With DFT (LDA), we obtain for TiFe2C (space group Fm-3m) an atomic volume of 9.2 Å³ per atom. With DFT (r2SCAN), we obtain for In4GaB3Al2Sb10 (space group C2) an atomic volume of 27.7 Å³ per atom. Calculations on ordered Sc0.25Ga0.5Al0.25N (space group P-42m) with PET-MAD-S 1.6 (machine-learned potential) yield an atomic volume of 11.9 Å³ per atom. With PET-OMAD-S (machine-learned potential), we obtain for lonsdaleite (C) (space group P63/mmc) an atomic volume of 5.6 Å³ per atom. Measurements on it find a volume of 5.56 Å³/atom (diffraction).